First-principles data

compound & space group & system & theory & result & experimental value \\
\hline
tetragonal Sr$_2$ZrTiO$_6$ & P4mm, No. 99 & - & DFT (PBEsol) & lattice parameter a 5.636 Å; length of lattice vector c 4.110 Å; mass density 5.219 g/cm3; average nearest-neighbour interatomic distance 2.079 Å; shortest center-to-vertex distance in the O coordination polyhedron 1.813 Å; longest O–X distance (X = first-shell neighbor) 2.102 Å & - \\
MgZnO2 & P3m1 & -1% biaxial strain in the (0001) plane & DFT (PBEsol) & lattice parameter a 3.231 Å; length of lattice vector c 15.61 Å; mass density 4.297 g/cm3; average nearest-neighbour interatomic distance 1.966 Å; shortest center-to-vertex distance in the O coordination polyhedron 1.953 Å; longest O–X distance (X = first-shell neighbor) 1.985 Å & - \\
NiAgAl3 & P3m1 & +1.2% biaxial strain in the (0001) plane & DFT (PBE) & lattice parameter a 4.275 Å; length of lattice vector c 15.36 Å; mass density 5.074 g/cm3; average nearest-neighbour interatomic distance 2.470 Å; shortest center-to-vertex distance in the Al coordination polyhedron 2.363 Å; longest Al–X distance (X = first-shell neighbor) 2.969 Å & - \\
orthorhombic AgCuCd & Imma, No. 74 & uniaxial strain ε = -0.75% along [001] & DFT (PBEsol) & lattice parameter a 4.975 Å; b lattice parameter 5.544 Å; length of lattice vector c 7.139 Å; mass density 9.575 g/cm3; average nearest-neighbour interatomic distance 2.657 Å; shortest center-to-vertex distance in the Ag coordination polyhedron 2.579 Å & - \\
SnSi3 & P-4m2 & -1% biaxial strain in the (110) plane & DFT (PBE) & lattice parameter a 4.059 Å; length of lattice vector c 5.732 Å; mass density 3.570 g/cm3; average nearest-neighbour interatomic distance 2.446 Å; shortest center-to-vertex distance in the Sn coordination polyhedron 2.570 Å; longest Sn–X distance (X = first-shell neighbor) 2.570 Å & - \\
rhombohedral HfNb$_3$N$_4$ & R-3m, No. 166 & - & DFT (PBEsol) & lattice parameter a 3.115 Å; length of lattice vector c 30.57 Å; mass density 9.954 g/cm3; average nearest-neighbour interatomic distance 2.198 Å; shortest center-to-vertex distance in the N coordination polyhedron 2.183 Å; longest N–X distance (X = first-shell neighbor) 2.219 Å & - \\
PtPdSnSi & Pmc21 & -1.5% biaxial strain in the (010) plane & DFT (PBEsol) & lattice parameter a 3.648 Å; b lattice parameter 6.542 Å; length of lattice vector c 5.685 Å; mass density 10.97 g/cm3; average nearest-neighbour interatomic distance 2.455 Å; shortest center-to-vertex distance in the Pt coordination polyhedron 2.473 Å & - \\
cubic Sn$_4$Se$_3$S & Pm-3m, No. 221 & +1.2% (111) biaxial strain & DFT (PBE) & lattice parameter a 6.031 Å; mass density 5.633 g/cm3; average nearest-neighbour interatomic distance 3.015 Å; shortest center-to-vertex distance in the S coordination polyhedron 3.015 Å; longest S–X distance (X = first-shell neighbor) 3.015 Å; ε$_⊥$ (normal to the (111) plane) -1.126 % & - \\
orthorhombic CuIn$_3$ & Immm, No. 71 & - & DFT (PBEsol) & lattice parameter a 3.111 Å; b lattice parameter 4.429 Å; length of lattice vector c 12.69 Å; mass density 7.752 g/cm3; average nearest-neighbour interatomic distance 2.768 Å & - \\
tetragonal PbTi$_2$SnS$_6$ & P4/mmm, No. 123 & - & DFT (PBE) & lattice parameter a 4.759 Å; length of lattice vector c 9.514 Å; mass density 4.731 g/cm3; average nearest-neighbour interatomic distance 2.572 Å & - \\
trigonal InGa$_3$Te$_2$Se$_2$ & P3m1, No. 156 & - & PBE+D3(BJ) & lattice parameter a 3.997 Å; length of lattice vector c 16.41 Å; mass density 5.391 g/cm3; average nearest-neighbour interatomic distance 2.583 Å; shortest center-to-vertex distance in the Ga coordination polyhedron 2.458 Å; longest Ga–X distance (X = first-shell neighbor) 2.657 Å & - \\
rhombohedral Ca$_2$Ni$_5$Ga$_6$Al$_6$ & R-3m, No. 166 & - & DFT (PBE) & lattice parameter a 8.901 Å; length of lattice vector c 13.11 Å & - \\
α-silver antimony disulfide & C2/c, No. 15 & uniaxial strain ε = -1.5% along [001] & DFT (r2SCAN) & lattice parameter a 12.83 Å; b lattice parameter 4.652 Å; length of lattice vector c 13.06 Å; mass density 5.060 g/cm3; average nearest-neighbour interatomic distance 2.454 Å; shortest center-to-vertex distance in the Ag coordination polyhedron 2.388 Å & AgSbS2 (C2/c): a = 12.859, c = 13.227 Å (295 K, powder XRD, on the paper's own axes); unstrained AgSbS2 (miargyrite, C2/c): density = 5.25 g/cm³ \\
K2SbNbO6 & P4/mmm & - & DFT (PBEsol) & lattice parameter a 3.987 Å; length of lattice vector c 7.939 Å; mass density 5.117 g/cm3; average nearest-neighbour interatomic distance 2.152 Å & - \\
Na2Au2PbGe & Cm & +1.5% biaxial strain in the (001) plane & DFT (PBE) & lattice parameter a 11.04 Å; b lattice parameter 4.699 Å; length of lattice vector c 7.642 Å; mass density 8.287 g/cm3; average nearest-neighbour interatomic distance 2.825 Å; shortest center-to-vertex distance in the Pb coordination polyhedron 2.888 Å & - \\
NaCl-type sodium iodide & - & -0.5% (111) biaxial strain & DFT (PBEsol) & lattice parameter a 6.394 Å; mass density 3.809 g/cm3; average nearest-neighbour interatomic distance 3.197 Å; shortest center-to-vertex distance in the I coordination polyhedron 3.197 Å; longest I–X distance (X = first-shell neighbor) 3.197 Å; ε$_⊥$ (normal to the (111) plane) 0.477 % & NaI (Fm-3m): density = 3.67 g/cm³ (undoped); unstrained NaI (Fm-3m): a = 6.46 Å (300 K) \\
orthorhombic InGaAsSb & Pmm2, No. 25 & - & DFT (PBEsol) & lattice parameter a 4.287 Å; b lattice parameter 4.327 Å; length of lattice vector c 6.124 Å; mass density 5.573 g/cm3; average nearest-neighbour interatomic distance 2.582 Å; shortest center-to-vertex distance in the In coordination polyhedron 2.646 Å & - \\
monoclinic CoPdNi$_2$Ge$_4$ & Pm, No. 6 & uniaxial strain ε = +0.75% along [100] & DFT (PBEsol) & lattice parameter a 5.511 Å; b lattice parameter 3.344 Å; length of lattice vector c 5.928 Å; mass density 8.712 g/cm3; average nearest-neighbour interatomic distance 2.349 Å; shortest center-to-vertex distance in the Pd coordination polyhedron 2.410 Å & - \\
trigonal Ge$_2$As$_2$Te$_5$ & P-3m1, No. 164 & - & rev-vdW-DF2 & lattice parameter a 4.149 Å; length of lattice vector c 16.68 Å; mass density 6.231 g/cm3; average nearest-neighbour interatomic distance 2.915 Å; shortest center-to-vertex distance in the Ge coordination polyhedron 2.957 Å; longest Ge–X distance (X = first-shell neighbor) 2.983 Å & a = 4.084, c = 17.01 Å (trigonal), density = 6.3 g/cm³ (trigonal, X-ray density) \\
trigonal Na$_2$PdC$_2$ & P-3m1, No. 164 & - & DFT (PBEsol) & lattice parameter a 4.459 Å; length of lattice vector c 5.211 Å; mass density 3.265 g/cm3; average nearest-neighbour interatomic distance 1.952 Å; shortest center-to-vertex distance in the C coordination polyhedron 1.269 Å; longest C–X distance (X = first-shell neighbor) 1.269 Å & a = 4.464 Å (powder diffraction) \\
rhombohedral In$_3$Al$_2$As$_2$Sb$_3$ & R3m, No. 160 & +2% (0001) biaxial strain & DFT (PBE) & lattice parameter a 4.533 Å; length of lattice vector c 53.96 Å; mass density 4.741 g/cm3; average nearest-neighbour interatomic distance 2.683 Å; shortest center-to-vertex distance in the Al coordination polyhedron 2.480 Å; longest Al–X distance (X = first-shell neighbor) 2.747 Å & - \\
hexagonal HoFeIr$_2$C$_2$ & P-62m, No. 189 & - & DFT (PBE) & lattice parameter a 8.468 Å; length of lattice vector c 3.549 Å & - \\
trigonal BaK$_2$S$_2$ & P-3m1, No. 164 & uniaxial strain ε = +0.5% along [11-20] & DFT (PBEsol) & lattice parameter a 4.808 Å; length of lattice vector c 7.900 Å; mass density 2.928 g/cm3; average nearest-neighbour interatomic distance 3.074 Å; shortest center-to-vertex distance in the S coordination polyhedron 3.032 Å; longest S–X distance (X = first-shell neighbor) 3.309 Å & - \\
monoclinic Zn$_3$P$_2$O$_8$ & C2/c, No. 15 & uniaxial strain ε = +1.2% along [001] & DFT (PBE) & lattice parameter a 8.334 Å; b lattice parameter 5.637 Å; length of lattice vector c 15.81 Å; mass density 3.565 g/cm3; average nearest-neighbour interatomic distance 1.636 Å; shortest center-to-vertex distance in the P coordination polyhedron 1.526 Å & Zn3P2O8 (C2/c): a = 8.14, b = 5.63, c = 15.04 Å (on the paper's own axes); unstrained Zn3P2O8 (monoclinic, C2/c): density = 3.83 g/cm³ \\